DFT results

cubic ZnTe by vdW-DF3-opt2 => lattice constant a 6.126 Å [experiment: a = 6.089 Å]
platinum selenide (PtSe2) (P-3m1, No. 164) by vdW-DF3-opt2 => lattice constant a 3.783 Å, lattice constant c 4.943 Å [experiment: a = 3.728, c = 5.031 Å (diffraction)]
C15 GdFe2 (Fd-3m, No. 227) by BEEF-vdW => lattice constant a 7.402 Å [experiment: a = 7.43 Å (MgCu2 type, powder, X-ray diffraction)]
Ba3Dy2P4S16 (Pbcn, No. 60) by vdW-DF2 => lattice constant a 19.723 Å, lattice constant b 10.552 Å, lattice constant c 12.989 Å [experiment: a = 19.112, b = 10.265, c = 12.602 Å (293 K, diffraction, on the paper's own axes)]
ZrPd (Cmcm) by DFT-r2SCAN => lattice constant a 3.375 Å, lattice constant b 10.418 Å, lattice constant c 4.339 Å
strontium gold silicide (SrAuSi3) (I4mm, No. 107) by r2SCAN+D4 => lattice constant a 4.404 Å, lattice constant c 9.901 Å [experiment: a = 4.409, c = 9.947 Å]
rhombohedral Sb2Te3 by BLYP (remark: it relaxed far from the starting structure) => lattice constant a 4.456 Å, lattice constant c 49.912 Å [experiment: a = 4.269, c = 30.465 Å (295 K, synchrotron powder diffraction)]
B3 BeTe by LAK => lattice constant a 5.722 Å [experiment: a = 5.626 Å (sphalerite, 298 K)]
rock salt LaS (Fm-3m, No. 225) by DFT (LDA) => lattice constant a 5.768 Å [experiment: a = 5.84 Å (rock-salt)]
Li2B4O7 (I41cd, No. 110) by HSEsol => lattice constant a 9.401 Å, lattice constant c 10.499 Å [experiment: a = 9.477, c = 10.286 Å (tetragonal)]
CsCl-type CsAu by revPBE+D3 => lattice constant a 4.283 Å [experiment: a = 4.262 Å (CsCl type)]
(NH4)6Sb4(SO4)3F12 (P3, No. 143) by r2SCAN+D3 => lattice constant a 16.867 Å, lattice constant c 7.437 Å [experiment: a = 16.993, c = 7.514 Å (trigonal, single crystal, 153 K, X-ray diffraction)]
cubic PbF2 by HSEsol => lattice constant a 5.877 Å [experiment: a = 5.94 Å (β, fluorite)]
vysotskite (PdS) (P42/m) by rVV10 => lattice constant a 6.570 Å, lattice constant c 6.726 Å [experiment: a = 6.43, c = 6.63 Å (tetragonal)]
barium gallium tin selenide (Ba4Ga4SnSe12) (P-421c, No. 114) by vdW-DF2 => lattice constant a 14.238 Å, lattice constant c 6.709 Å [experiment: a = 13.607, c = 6.51 Å (153 K, diffraction)]
chalcopyrite CuGaTe2 by OFR2 => lattice constant a 5.978 Å, lattice constant c 11.928 Å [experiment: a = 6.013, c = 11.93 Å (chalcopyrite, 298 K)]
cesium mercury selenide (Cs2HgSe2) (Pbam, No. 55) by r2SCAN+rVV10 => lattice constant a 8.221 Å, lattice constant b 10.265 Å, lattice constant c 4.734 Å [experiment: a = 8.185, b = 10.33, c = 4.711 Å (100 K, diffraction, on the paper's own axes)]
GdAl2 (Fd-3m) by optB88-vdW => lattice constant a 7.907 Å [experiment: a = 7.9 Å (powder)]
chalcopyrite CuGaS2 by DFT-PBE => lattice constant a 5.374 Å, lattice constant c 10.641 Å [experiment: a = 5.35, c = 10.46 Å (chalcopyrite, 298 K)]
Tl4Ta2S11 (P-1) by vdW-DF3-opt2 => lattice constant a 7.708 Å, lattice constant b 8.829 Å, lattice constant c 13.294 Å, cell angle α 73.12 degrees, cell angle β 88.51 degrees, cell angle γ 86.11 degrees
europium boride (EuB6) (Pm-3m, No. 221) by RPBE => lattice constant a 4.188 Å [experiment: a = 4.178 Å (CaB6 type, 300 K)]
CaBi2 intermetallic (Cmcm, No. 63) by LAK => lattice constant a 4.838 Å, lattice constant b 17.708 Å, lattice constant c 4.658 Å [experiment: a = 4.696, b = 17.081, c = 4.611 Å (orthorhombic ZrSi2 type, 300 K, powder XRD, on the paper's own axes)]
terbium boride (TbB4) (P4/mbm, No. 127) by revTPSS => lattice constant a 7.078 Å, lattice constant c 4.001 Å [experiment: a = 7.119, c = 4.029 Å (tetragonal)]
α-SnSe (Pnma, No. 62) by PBE+D3 => lattice constant a 11.491 Å, lattice constant b 4.170 Å, lattice constant c 4.382 Å [experiment: a = 11.515, b = 4.159, c = 4.451 Å (on the paper's own axes)]
Hf5Sn3 intermetallic (P63/mcm, No. 193) by DFT-PBEsol => lattice constant a 8.347 Å, lattice constant c 5.656 Å [experiment: a = 8.366, c = 5.708 Å (powder X-ray diffraction)]
NaSc(SeO3)2 (Pnma, No. 62) by MS2 => lattice constant a 12.800 Å, lattice constant b 5.494 Å, lattice constant c 8.172 Å [experiment: a = 12.807, b = 5.465, c = 8.141 Å (298 K, diffraction, on the paper's own axes)]
Li2In2SiS6 (Cc, No. 9) by vdW-DF3-opt2 => lattice constant a 12.091 Å, lattice constant b 6.974 Å, lattice constant c 12.083 Å, cell angle β 110.40 degrees [experiment: a = 12.074, b = 7.022, c = 12.08 Å (single crystal, 296 K, single-crystal diffraction, on the paper's own axes)]
Hf2InC MAX phase (P63/mmc, No. 194) by HSE06+D3 => lattice constant a 3.277 Å, lattice constant c 14.611 Å [experiment: a = 3.31 Å (powder, X-ray diffraction)]
GdVO4 (I41/amd) by optB88-vdW => lattice constant a 7.234 Å, lattice constant c 6.371 Å [experiment: a = 7.218, c = 6.356 Å (zircon, X-ray powder diffraction)]
rutile-type MnF2 by B3LYP => lattice constant a 4.934 Å, lattice constant c 3.321 Å [experiment: a = 4.874, c = 3.31 Å (rutile, 295 K, neutron diffraction)]
marcasite FeTe2 (Pnnm, No. 58) by vdW-DF3-opt2 => lattice constant a 5.233 Å, lattice constant b 6.225 Å, lattice constant c 3.864 Å [experiment: a = 5.26 Å (ε, oP6, on the paper's own axes)]
KBaB5O9 (P21/c, No. 14) by DFT-r2SCAN => lattice constant a 6.704 Å, lattice constant b 14.549 Å, lattice constant c 8.502 Å, cell angle β 104.43 degrees